ordered As2Te1.5Se1.5 in Cm by DFT-HSE06 → theoretical minimum direct band gap 0.57 eV, theoretical energy gap including spin-orbit interaction 0.42 eV [expt.: As2Te1.5Se1.5 (alloy, amorphous): optical gap = 0.94 eV (optical absorption edge)]
gupeiite (Fe3Si) by DFT-r2SCAN → average energy of a set of vacancies 0.74 eV
BeLiP in P4/nmm by DFT-r2SCAN → cell volume per atom 13 Å³/atom [expt.: volume = 13.15 Å³/atom (diffraction)]
(113)-oriented Sn4Y3 surface in Cmcm by DFT-r2SCAN → surface energy 0.9 J/m^2
(111)-oriented L12 Pd3Ti surface, sites: 2 by the study of adsorption in the RPA (on RPBE's orbitals and structures) → E_top − E_other for CO (RPA, most favorable other site) 0.28 eV
(211)-oriented inverse perovskite InTi3N surface by r2SCAN+rVV10 → surface energy 2.3 J/m^2
Ni5Fe2 in C2/c by DFT-r2SCAN → formation energy from the elements -0.1 eV/atom
La2Au2O6H in P1 by DFT-r2SCAN → magnetization M 0.0 μB/atom